DFT results

crystal; symmetry; system; measured; theory; remark; result
SrBaGe; F-43m, #216; -; -; MS2; -; atomic volume 40.3 Å³ per atom
B3P2Bi; P3m1, #156; same cell size and shape as B3P2Sb; -; HSE06; -; electronic DOS in a window of about ±0.4 eV centered on the Fermi energy 0.055 states/eV per atom
Zn2KBO3Cl2; R32, #155; -; a = 4.962, c = 26.386 Å (293 K, X-ray diffraction); r2SCAN; -; "cell parameter a 4.948 Å; c-axis length 26.38 Å; ρ_calc 2.667 g/cm^3; average nearest-neighbor distance 1.897 Å"
Ti2MoZn3; P4/mmm; -; -; PBEsol; -; ρ0λ along c 15.94 10⁻¹⁶ Ω m²
TlCd2PN4; Pmn21, #31; -; -; PET-OMat-S (machine-learned potential); -; min. optical phonon freq. at Γ (imag. as negative) 64.23 1/cm
ordered Mg0.5Cd0.5Pd; Fm-3m, #225; -; -; optB88-vdW; doubtful: it includes the strain energy of another functional's geometry; formation energy -0.56 eV/atom
InSbS3; Cmc21, #36; under uniaxial strain of +1.2% in the [010] direction; -; r²SCAN+D3(BJ); -; min. optical phonon freq. at Γ (imag. as negative) 29.02 1/cm
ordered BaAs0.5P3.5; P1, #1; -; -; PET-OMAD-S (machine-learned potential); -; "Hill shear modulus 15.43 GPa; isotropic Young's modulus in the Voigt–Reuss–Hill (VRH) scheme 38.73 GPa; Poisson's ratio (Voigt–Reuss–Hill average) 0.255; longitudinal wave speed cL in a polycrystal 3.530 km/s; transverse sound velocity vt of the polycrystalline aggregate 2.025 km/s; θD from elastic constants 229.1 K"
RhPbF6; R-3, #148; -; -; r2SCAN; -; "electronic DOS in a window of about ±0.2 eV centered on the Fermi energy 0.696 states/eV per atom; spin polarization P close to the Fermi level -98.74 %; max. atomic spin moment ms 0.568 μ_B"
Cs4KNaAt6; C2/m; -; -; r²SCAN-L; doubtful: it includes the strain energy of another functional's geometry; ΔE_mix vs. P-3m1 Cs2KAt3 and P-3m1 Cs2NaAt3 1.598 meV atom⁻¹
Te3SeO8; Ama2, #40; -; -; PBEsol+D3(BJ); -; computed band gap Eg 3.17 eV
ZnGa2STe2Se; P1; -0.8% biaxial strain in the (100) plane; -; r2SCAN; -; static εr 10.7